Computed values

orthorhombic Pd3Ag3Sn2 (Pmm2, no. 25) by PET-OMat-S (machine-learned potential) -> shear modulus (Hill average) 26.11 GPa, Young's modulus (Hill average) 72.44 GPa
tetragonal Ba2TiSnO6 (P4/mmm, no. 123) by DFT (PBEsol) (remark: doubtful: it includes the strain energy of another functional's geometry) -> energy of formation -2.82 eV/atom
BeZnS2 (R3m) by GW (G₀W₀@PBE) -> theoretical band gap 4.04 eV
DyFe12C6 (R-3m) by DFT (PBE) -> volume 9.4 Å³/atom
hexagonal Ni6BSi2 (P-62m, no. 189), biaxially strained by +1% in the (0001) plane by rSCAN -> theoretical band gap 0.00 eV
cubic LiPd2Zn (Fm-3m, no. 225) by DFT (PBE) -> density 8.579 g/cm³, mean distance to the nearest neighbour 2.617 Å, lattice constant a 6.044 Å, mean distance from the Zn site to its 8 nearest neighbours 2.617 Å
tetragonal Sr2TiSnO6 (I4/m, no. 87), -4.5% biaxial (100) strain at constant perpendicular cell length by DFT (PBEsol) (remark: doubtful) -> hole mass (harmonic mean over directions) 1.650 m_e
tetragonal TiTaRuAl (P4mm, no. 99), using the TiTaRuCo cell parameters by r2SCAN meta-GGA -> density of states within about 0.2 eV of the Fermi level 0.946 states/eV per atom, mean Fermi velocity 1.923 10⁵ m/s
tetragonal Pb2SnTiO6 (P4mm, no. 99), input geometry with Cm symmetry by DFT (PBEsol) -> density 8.533 g/cm³, mean distance to the nearest neighbour 2.048 Å, lattice constant a 5.616 Å, lattice constant c 4.177 Å, shortest distance from Pb to another atom 2.543 Å
tetragonal CrB (I41/amd, no. 141), -1% [100] uniaxial strain by rev-vdW-DF2 -> density of states within about 0.2 eV of the Fermi level 0.516 states/eV per atom
Na2TiMoO6 (R3) by DFT (PBEsol) -> energy of formation -2.38 eV/atom
monoclinic LiCdGa2 (P2/m, no. 10) by SCAN -> density of states within about 0.4 eV of the Fermi level 0.311 states/eV per atom
PtTe2, sheet by DFT (PBEsol) -> theoretical smallest direct gap 1.030 eV
SnSi7C8 (R3m), +4.5% shear strain between [11-20] and [1-100] by GFN1-xTB (tight binding) -> theoretical smallest direct gap 2.139 eV
rhombohedral GaAl4As4Bi (R3m, no. 160) by MACE-MPA-0 (machine-learned potential) -> shear modulus (Hill average) 27.39 GPa, Young's modulus (Hill average) 72.56 GPa, elastic constant C11 112.0 GPa, elastic constant C12 51.25 GPa, elastic constant C13 44.02 GPa, elastic constant C33 117.7 GPa
trigonal PbZnSSe (P3m1, no. 156) by DFT-LDA (remark: doubtful) -> hole mass (harmonic mean over directions) 0.537 m_e
monoclinic AgCu7O4 (P2/m, no. 10), biaxially strained by +1.5% in the (010) plane by PET-OMAD-S (machine-learned potential) -> volume 13.1 Å³/atom
rock-salt ZnO, +2% [110] uniaxial strain by PW91 (remark: without LO-TO splitting) -> top optical phonon 254 cm-1; vs expt.: unstrained ZnO (P63mc): highest zone-centre phonon 551.7 cm⁻¹ (single crystal, 10 K, inelastic neutron scattering)
tetragonal Y2ScGaN4 (P4mm, no. 99) by DFT (PBEsol) -> theoretical band gap 0.27 eV
RuVO4 (Cmmm) by SevenNet-0 (machine-learned potential) (remark: doubtful: it relaxed to a cell whose proportions differ from the given one's by over 8%) -> lowest optical phonon at the zone centre (negative if imaginary) 74.72 cm⁻¹
monoclinic CaZnCl4 (P2/m, no. 10) by GW (G₀W₀@PBE) -> theoretical band gap 6.09 eV
hexagonal Mg3Al (P63/mmc, no. 194) by r2SCAN meta-GGA (remark: doubtful) -> density of states within about 0.2 eV of the Fermi level 0.462 states/eV per atom
monoclinic SnWS2Se2 (P2/m, no. 10), pressure: 2 GPa by rev-vdW-DF2 -> volume 21.4 Å³/atom
α-PbO (P4/nmm), +2.25% biaxial strain in the (001) plane, other dimensions held by DFT-LDA -> energy relative to the unstrained cell 9.269 meV/atom, mean in-plane stress, positive in tension 3.300 GPa
triclinic CuMnO2 (P-1, no. 2) by DFT (PBE) (remark: doubtful) -> hole mass (harmonic mean over directions) 3.159 m_e
monoclinic ZrGeSi2O8 (C2, no. 5), C2-ordered, unlike-pair fraction 50% by DFT (PBE) (remark: doubtful: it includes the strain energy of another functional's geometry) -> energy relative to the C2 order with 100% unlike pairs -0.430 meV/atom
Zr2VWSe8, 2D form, using the Zr2VWS8 cell parameters by DFT-LDA (remark: doubtful) -> net moment 0.10 μB/atom
cubic PbHfO3 (Pm-3m, no. 221) by DFT (PBE) -> mean electron mass 0.28 m_e
monoclinic ReWS4 (Pm, no. 6), -1.5% [100] uniaxial strain by PBE+D3(BJ) -> density of states within about 0.2 eV of the Fermi level 0.463 states/eV per atom, energy relative to the unstrained cell 1.931 meV/atom, uniaxial stress, positive in tension -2.464 GPa
Cd2SnSiO6 (R3) by r²SCAN+D3(BJ) -> mean electron mass 0.25 m_e
rhombohedral Y2Ag5Al (R-3m, no. 166) by DFT (PBE) -> energy of formation -0.29 eV/atom
orthorhombic BaSrHfZrO6 (Pmmm, no. 47), +0.5% [001] uniaxial strain by r2SCAN meta-GGA (remark: doubtful) -> hole mass (harmonic mean over directions) 1.298 m_e